First-principles data

C18H10F2N2O4 (P21/c) was studied in r2SCAN+rVV10, where its volume per atom equals 9.6 Å3/atom. As measured, it has a volume of 10.41 Å³/atom (293 K, diffraction). Within DFT (r2SCAN), VMnPd6 (P4/mmm) is found to have a ρλ product along the least favorable axis of 26.6 ×10⁻¹⁶ Ω m². monoclinic La4Sb3Te (P2/c) was studied in r2SCAN+rVV10, where its DOS(EF) (with SOC) equals 0.30 per eV per atom. Within DFT (r2SCAN), hexagonal Al2AuPdTi2 (P-6m2) is found to have a DOS at the Fermi level of 0.44 per eV per atom. Within hybrid DFT (HSE06), Ni2PtS4 (Imma) is found to have a theoretical VBM–CBM gap of 0.00 eV. triclinic Cl8CsFe2Pb (P-1) was studied in r2SCAN+U+rVV10, where its DOS(EF) (with SOC) equals 0.61 per eV per atom. orthorhombic Al3C3Mo4Sc2 (Cmcm) was studied in DFT (r2SCAN), where its Bader volume averaged over Sc sites equals 10.9 Å3, its Bader volume averaged over Mo sites equals 16.5 Å3, its Bader volume averaged over Al sites equals 16.6 Å3 and its Bader volume averaged over C sites equals 10.8 Å3. Within r2SCAN shifted to the HSE06 gap, monoclinic Ca4F2O7Si2 (P2_1/c) is found to have a direct-transition absorption onset at α = 1 × 10⁴ cm⁻¹ of 7.01 eV, a theoretical E_onset − Eg of 0.56 eV, a direct-transition absorption onset at α = 10 × 10⁴ cm⁻¹ of 7.86 eV, a direct optical absorption coefficient α at λ = 589 nm of 0.00 per μm and a photovoltaic efficiency limit of a 0.5 μm film from direct optical transitions of 0.0 %.